Q: What does PBE+D3(BJ) give for PbBrI (F-43m) (at 4 GPa)?
A: The volume is 33.0 Å³ per atom.

Q: What does PBEsol give for SnGeSi3 (R3m)?
A: The formation energy is 0.10 eV per atom.

Task: estimate the LDA result for In2NP (P-6m2).
Answer: mean Fermi velocity 2.403 10⁵ m/s

Q: What does PBE give for Hf3NbFe8 (P3m1) (-0.8% [0001] uniaxial strain)?
A: The mean transverse strain is 0.219 %.

Task: estimate the r2SCAN+D4 result for MgCd2ZnS4 (Pm).
Answer: static dielectric constant 8.0

Task: estimate the PBEsol result for SnSi4CGe4 (R3m) (at 4 GPa).
Answer: density of states within about 0.2 eV of the Fermi level 0.150 states/eV per atom

Q: What does PBE give for BaSc2NbO6 (R32)?
A: The formation energy is -2.84 eV per atom.

Task: estimate the PET-MAD-S 1.6 (machine-learned potential) result for TiVSi4 (Amm2) (biaxially strained by +2.4% in the (001) plane).
Answer: volume 13.9 Å³ per atom

Task: estimate the PBE+D3(BJ) result for Pt5S3Se7 (Cm).
Answer: density 9.427 g/cm³, mean distance to the nearest neighbour 2.462 Å, lattice constant a 20.16 Å, lattice constant b 3.713 Å, lattice constant c 8.058 Å and β of the conventional cell 108.4 °

Q: What does PBE give for SiSSe (I212121) (with the lattice vectors of GeSSe)?
A: The mean distance to the nearest neighbour is 2.224 Å and the mean distance from the Si site to its 4 nearest neighbours is 2.249 Å.

Q: What does LDA give for LaAlTe3 (P3m1)?
A: The calculated smallest direct gap is 0.460 eV.

Task: estimate the LAK result for SnZn3Se4 (P4/mmm) (on the lattice of SnZn3S4) (remark: doubtful).
Answer: density of states within about 0.2 eV of the Fermi level 0.183 states/eV per atom

Task: estimate the PBE result for a freestanding sheet of Mo3S5Te.
Answer: hole mass (harmonic mean over directions) 0.926 m_e

Task: estimate the MACE-MPA-0 (machine-learned potential) result for Sr6SiGeO2 (Imm2).
Answer: volume 25.7 Å³ per atom

Q: What does r²SCAN give for Li2CoCl4 (Cmmm) (biaxially strained by -4.5% in the (001) plane)?
A: The largest spin moment on one atom is 2.604 μB.
Experiment gives unstrained Li2CoCl4 (Cmmm) an ordered moment of 2.1 μB (for Co, 1.5 K, zero-field neutron powder diffraction).

Q: What does PBE+D3(BJ) give for W4Se7Te (P3m1) (biaxially strained by -3% in the (0001) plane)?
A: The lattice constant a is 3.207 Å, the lattice constant c is 26.14 Å, the density is 10.10 g/cm³, the mean distance to the nearest neighbour is 2.537 Å, the shortest distance from Te to its first shell of neighbours is 2.700 Å and the longest distance from Te to its first shell of neighbours is 2.700 Å.